## SnGeSi2O8 in Pmmm
HSE06@PBE results
theoretical band gap: 4.05 eV

## trigonal CuSbPBr in P3m1, trigonal
MACE-MPA-0+D3(BJ) (machine-learned potential) results
lowest optical phonon at the zone centre (negative if imaginary): 44.45 cm⁻¹

## orthorhombic TaVO4 in Cmmm, orthorhombic
r²SCAN+rVV10 results
density of states within about 0.2 eV of the Fermi level: 0.341 states/eV per atom
spin polarisation near the Fermi level: 99.83 %
largest spin moment on one atom: 1.820 μB

## WMo in Cmmm, -1.2% biaxial strain in the (001) plane
WC results
lowest optical phonon at the zone centre (negative if imaginary): 142.8 cm⁻¹

## sulvanite-type copper tantalum telluride
GLLB-SC results
theoretical band gap: 1.70 eV

## CsSnI3 in P4/mbm
PET-OMat-S (machine-learned potential) results
volume: 48.9 Å³/atom
experiment: CsSnI3 (Pnma): volume = 43.59 Å³/atom (300 K, diffraction)

## monoclinic LaScTa2O8 in Cm, monoclinic, -1.5% axial strain in the [001] direction
GGA-PBEsol results
lattice constant a: 15.02 Å
lattice constant b: 3.898 Å
lattice constant c: 5.405 Å
density: 7.083 g/cm³
mean distance to the nearest neighbour: 1.979 Å
shortest distance from Ta to its first shell of neighbours: 1.836 Å

## hexagonal aluminum monoxycarbide (Al2CO) in P-6m2, hexagonal, at a pressure of 9 GPa
GGA-PBEsol results
static dielectric constant: 13.2

## Mg3Zn3Al4N8 in C2
HSE06@PBE results
theoretical smallest direct gap: 3.428 eV

## monoclinic Li4HgGeO4 in C2/m, monoclinic
SCAN results
remark: doubtful: it includes the strain energy of another functional's geometry
formation energy: -1.45 eV/atom

## hexagonal LuFeO3 in P63cm, hexagonal, -0.8% axial strain in the [0001] direction
CHGNet 0.3.0 (machine-learned potential) results
energy relative to the unstrained cell: 0.477 meV/atom
uniaxial stress, positive in tension: -1.527 GPa

## monoclinic Fe3Rh3AsP2 in Pm, monoclinic
GGA-PBE results
lattice constant a: 6.089 Å
lattice constant b: 3.545 Å
lattice constant c: 6.125 Å
density: 8.666 g/cm³
mean distance to the nearest neighbour: 2.350 Å
β of the conventional cell: 117.3 °

## Sc4S3Se3, sheet
GGA-PBE results
theoretical band gap: 1.55 eV

## cubic zirconium mononitride (ZrN) in Fm-3m, cubic, in the unit cell of TiN
PET-MAD-S 1.6 (machine-learned potential) results
longitudinal speed of sound in a polycrystal: 10.15 km/s
transverse speed of sound in a polycrystal: 5.014 km/s
elastic Debye temperature: 790.2 K
experiment: unstrained ZrN (B1, Fm-3m): Debye temperature = 515 K (calorimetric, computed per mole of metal atoms, not per mole of all atoms, low-temperature specific heat)

## tetragonal PtZnO2 in P4/nmm, tetragonal, -2.25% equibiaxial strain in (001)
rev-vdW-DF2 results
mean in-plane stress, positive in tension: -12.35 GPa

## orthorhombic La3TiBi2O9 in Cmmm, orthorhombic
WC results
volume: 15.3 Å³/atom

## cubic Cs2TlBiCl6 in Fm-3m, cubic
SevenNet-l3i5 (machine-learned potential) results
volume: 38.8 Å³/atom

## rock-salt NaCl in Fm-3m, at 4 GPa
SCAN results
volume: 19.5 Å³/atom
experiment: NaCl (Fm-3m) at ambient pressure: volume = 22.43 Å³/atom (298 K, diffraction)

## rhombohedral PbMgS2 in R-3m, rhombohedral
GGA-PBEsol results
lowest optical phonon at the zone centre (negative if imaginary): 84.99 cm⁻¹

## hexagonal close-packed zinc, at a pressure of 2 GPa
GGA-PBEsol results
lattice constant a: 2.600 Å
lattice constant c: 4.737 Å
density: 7.829 g/cm³
mean distance to the nearest neighbour: 2.600 Å
shortest distance from Zn to its first shell of neighbours: 2.600 Å
longest distance from Zn to its first shell of neighbours: 2.804 Å
experiment: Zn (hcp, P63/mmc) at ambient pressure: a = 2.665, c = 4.947 Å (298 K), density = 7.1 g/cm³ (298 K)

## rock-salt YbSe in Fm-3m, +1% biaxial strain in the (001) plane
PET-OMat-S+D3(BJ) (machine-learned potential) results
energy relative to the unstrained cell: 3.261 meV/atom
mean in-plane stress, positive in tension: 2.350 GPa

## TaTiSi2 in Cmmm
PET-MAD-S 1.6 (machine-learned potential) results
formation energy: -0.37 eV/atom

## tetragonal KTlF4 in I4/mcm, tetragonal
PBEsol+D3(BJ) results
theoretical smallest direct gap: 2.428 eV

## orthorhombic TiGeSi2O8 in Immm, orthorhombic
rigid-ion Morse (force field) results
shear modulus (Hill average): 132.4 GPa
Young's modulus (Hill average): 343.1 GPa
Poisson's ratio (Hill average): 0.296
longitudinal speed of sound in a polycrystal: 9.941 km/s
transverse speed of sound in a polycrystal: 5.350 km/s
elastic Debye temperature: 851.3 K

## monoclinic InB2N2P in Cm, monoclinic
LDA results
remark: doubtful
mean electron effective mass: 0.40 m_e

## ScAlN2 in R-3m, +3% uniaxial strain along [11-20], other dimensions held
AM05 results
remark: doubtful
mean electron effective mass: 0.36 m_e

## ErNb in P-6m2, on the lattice of ErHf
PBEsol+U results
density of states within about 0.2 eV of the Fermi level: 4.060 states/eV per atom
mean Fermi velocity: 1.019 10⁵ m/s
spin polarisation near the Fermi level: -67.45 %
largest spin moment on one atom: 2.696 μB

## trigonal Fe3Co2Pd in P-3m1, trigonal
GGA-PBE results
net magnetic moment: 2.06 μB/atom

## rhombohedral ordered RuGe0.75Si0.25 in R3, rhombohedral, -2.25% equibiaxial strain in (0001)
r²SCAN results
energy relative to the unstrained cell: 19.54 meV/atom
mean in-plane stress, positive in tension: -10.06 GPa

## rhombohedral ScZnAlO4 in R3m, rhombohedral, -0.75% equibiaxial strain in (0001)
GGA-PBE results
hole mass (harmonic mean over directions): 1.855 m_e

## tetragonal PbBi2Te4 in I-4m2, tetragonal, at a pressure of 6 GPa
GFN1-xTB (tight binding) results
volume: 30.1 Å³/atom

## orthorhombic TaNbO5 in Pmm2, orthorhombic
GGA-PBEsol results
hole mass (harmonic mean over directions): 1.999 m_e